Calculated properties

PBEsol+DMFT gives Mn4Ru8SbAs3 (Pm-3m) (uniaxially strained by -0.75% along [001]) a computed bandgap of 0.00 eV.
RPA@r²SCAN predicts that Ga2AlN3 (F222) has a ΔE vs. C2221 order of 0.570 meV per atom.
DFT-PBEsol predicts that CoPt2Ni9 (P4/mmm) (uniaxially strained by -1.6% along [100]) has an average volume per atom of 11.2 Å3/atom.
DFT (r2SCAN) predicts that RhCo5Ni4 (P3m1) has a DOS within ~0.2 eV of EF of 0.801 states/eV per atom, a spin polarization near EF of -63.79 % and a largest local magnetic moment (spin contribution) of 1.983 μ_B.
EAM (force field) gives WMo2Pt2 (I4mm) (remark: doubtful: it relaxed to a cell whose proportions differ from the given one's by over 8%) a G_VRH of 84.07 GPa, a VRH-averaged elastic modulus E of 226.0 GPa, an elastic stiffness constant C11 of 343.6 GPa, an elastic stiffness constant C12 of 188.0 GPa, an elastic stiffness constant C13 of 196.1 GPa and an elastic stiffness constant C33 of 330.3 GPa.
PET-OMat-S (machine-learned potential) gives monoclinic scandium sesquioxide (at 6 GPa) an average volume per atom of 11.0 Å3/atom. As measured, Sc2O3 (Ia-3) at ambient pressure has a volume of 11.92 Å³/atom (diffraction).
hybrid DFT (HSE06) predicts that La5As4Sb (R-3m) (remark: doubtful: it includes the strain energy of another functional's geometry) has an E_f of -1.76 eV per atom.
DFT-PBEsol gives TiMo6 (Fmmm) a Debye temperature ΘD from the average sound velocity of 442.6 K.
hybrid DFT (HSE06) gives CSi3 (P3m1) a computed bandgap of 0.00 eV.
hybrid DFT (HSE06) gives Rb2LiBiF6 (Fm-3m) a computed bandgap of 6.41 eV.
DFT-PBEsol gives La3Ni2N3P2 (I4/mmm) a computed bandgap of 0.00 eV.
DFT (r2SCAN) gives Zr6RuC (P-1) an E_f of -0.37 eV per atom.
PET-MAD-S 1.6 (machine-learned potential) predicts that TaPt6Pb (Amm2) (under biaxial strain of +1% in the (100) plane, other dimensions fixed) has a ΔE vs. the undeformed cell of 3.834 meV per atom and a mean in-plane stress (negative in compression) of 3.619 GPa.
WC gives CsKMgPb (Ama2) a DOS within ~0.2 eV of EF of 0.394 states/eV per atom.
AM05 gives RbBe4As3 (P4/mmm) a harmonic average of the effective mass of holes over crystal directions of 0.246 m0.
DFT (r2SCAN) gives ScIn2S4 (Imma) (shear strain of +4.5% between the [100] and [001] directions) an average nearest-neighbor distance ⟨dNN⟩ of 2.569 Å, a shortest S–neighbor distance in the first coordination shell of 2.527 Å and a distance from sulfur to the furthest atom in its first coordination sphere of 2.679 Å.
TASK gives delafossite ScCuO2 (R-3m) (+4.5% biaxial strain in the (11-20) plane) an effective mass of electrons of 0.75 m0.
DFT (r2SCAN) predicts that Li6UO6 (R-3m) (+2% biaxial strain in the (0001) plane) has a ΔE vs. the undeformed cell of 5.261 meV per atom and a mean in-plane stress (negative in compression) of 3.595 GPa.
DFT (r2SCAN) predicts that Mg3Au2Zn (Cmmm) (uniaxially strained by -3% along [010]) has a distance from gold to the furthest atom in its first coordination sphere of 3.512 Å and a ⟨ε⊥⟩ of 1.003 %.
DFT-PBEsol gives Hf4Fe3Co (P4/mmm) a B0 of 181 GPa.
HSE03+SOC predicts that NbW3Ni4Ge4 (Pm) (-0.75% isotropic strain within the (001) plane) has a computed bandgap of 0.00 eV.
optB86b-vdW gives TiWS3Se (P3m1) a computed bandgap of 0.00 eV.
hybrid DFT (HSE06) gives In2SnSe (Pmn2_1) (remark: doubtful: it includes the strain energy of another functional's geometry) an E_f of -0.24 eV per atom.
DFT (r2SCAN) gives AuIn2 (Pnma) (-3% biaxial strain in the (001) plane) an average volume per atom of 22.2 Å3/atom. Measurements on unstrained AuIn2 (Fm-3m) find a volume of 22.91 Å³/atom (diffraction).